DFT results

Within DFT-PBE, InLaO₄Sr (No. 107) is found to have a theoretical smallest direct gap of 3.328 eV.

ordered Sn₀.₅Si₀.₅O₂ (No. 14) (external pressure of 4 GPa) was studied in DFT-PBEsol, where its theoretical smallest direct gap equals 2.238 eV.

Within r2SCAN+rVV10, ordered InSe₀.₇₅S₀.₂₅ (No. 8) is found to have a theoretical smallest direct gap of 0.909 eV.

Within PBE0@PBE, ordered In₀.₂₅Ga₀.₇₅N (No. 156) is found to have a theoretical smallest direct gap of 2.081 eV. When In0.25Ga0.75N (alloy, P63mc) is measured, the band gap is 2.55 eV (film, 105 nm, 295 K, optical transmission).